GaAlAs2 (R3m) / r2SCAN meta-GGA / lattice parameter along the a axis 4.012 angstrom / lattice parameter c 39.28 angstrom / crystallographic density D_x 4.487 g/cm³ / mean nearest-neighbour distance 2.454 angstrom
Ti2Pd2GaSb (Ama2) / B3PW91 / calculated bandgap 1.34 eV
C5H5BrIN (P21/m) / rVV10 / G_H 4.54 GPa / E_VRH 12.30 GPa / Poisson's ratio (Hill) 0.354
G-phase MnAl12, P = 20 GPa / PET-OMAD-S (machine-learned potential) / volume per atom 13.4 Å³/atom
NiAg2Cu2Ir2 (P1), ordered Cm structure with 82% unlike-atom pairs / WC / N(E) within ~0.4 eV of E_F 1.148 states/eV per atom
ScSbSeTe2 (R-3m) / rev-vdW-DF2 / N(E) within ~0.2 eV of E_F 0.168 states/eV per atom
Ti2V4Pd3 (Fmm2) / r2SCAN meta-GGA / N(E) within ~0.2 eV of E_F 1.270 states/eV per atom
PtSn4 (Ccce) / HSE12s / calculated bandgap 0.00 eV [measured: band gap 0 eV (orthorhombic PtSn4 type, metallic, no gap)]
Ba5BiPO2 (Cm) / r2SCAN meta-GGA / volume per atom 32.6 Å³/atom
LaNiSn2 (Cmcm), (001) biaxial strain, ε_∥ = +1.6%, ε_⊥ = 0 / PET-OMat-S (machine-learned potential) / strain energy 6.073 meV/atom / mean in-plane stress σ_∥ (positive = tensile) 2.466 GPa
InSiGe2C3N (Pm) / r2SCAN+D3(BJ)-ATM / volume per atom 12.2 Å³/atom
Cu2MoO4 (Fd-3m) / HSE06 hybrid DFT / lattice parameter along the a axis 8.726 angstrom / crystallographic density D_x 5.740 g/cm³ / mean nearest-neighbour distance 1.911 angstrom
BaTa4O6 (P4/mmm) / MACE-MPA-0 (machine-learned potential) (remark: without LO-TO splitting) / ω_max(Γ) 452 cm-1
UCu2P2O10 (C2/m) / DFT (PBEsol) / lattice parameter along the a axis 14.12 angstrom / cell length b 5.775 angstrom / lattice parameter c 5.040 angstrom / crystallographic density D_x 4.970 g/cm³ / mean nearest-neighbour distance 1.651 angstrom / β (conventional cell) 107.4 deg [measured: a = 14.04, b = 5.76, c = 5.028 Å (on the paper's own axes)]
Fe6AlSi (P4/mmm) / DFT (PBEsol) / B_0 198 GPa
stillwellite-type CaBPO5 / mBEEF / hole conductivity effective mass (directional harmonic mean) 1.407 m_e